NiAs-type scandium monotelluride, -0.8% uniaxial deformation along [11-20] by PBEsol -> calculated Eg 0.00 eV
ordered MnSe0.5Te0.5 in Pmmn, ε_biax = +3% in the (001) plane by r²SCAN (remark: not the ground state) -> calculated Eg 0.00 eV; vs experiment: MnSe0.5Te0.5 (alloy, P63mc): band gap 2.7 eV (film, UV-visible optical transmission)
AuNi2ZrHf in Cmmm, ε_biax = +2% in the (001) plane by revTPSS -> calculated Eg 0.00 eV
α-PbO2-type tin dioxide in Pbcn, under uniaxial strain of +2.4% in the [001] direction, other dimensions fixed by rVV10 -> calculated Eg 1.02 eV; vs experiment: SnO2 (Pbcn): band gap 3.74 eV (film, optical transmission)
HoLiO2 in R-3m by HSE06 -> calculated Eg 5.61 eV
N in P42/mnm by vdW-DF -> calculated Eg 6.51 eV; vs experiment: N2 (Pa-3): optical gap 8.5 eV (film, 6 K, VUV absorption)
CoPtFe3Mn3 in P4mm, ε_biax = -0.75% in the (001) plane by r²SCAN -> calculated Eg 0.00 eV
SnZnLi2S4 in P-42c by HSE06 -> calculated Eg 3.33 eV; vs experiment: SnZnLi2S4 (phase not stated): band gap 2.87 eV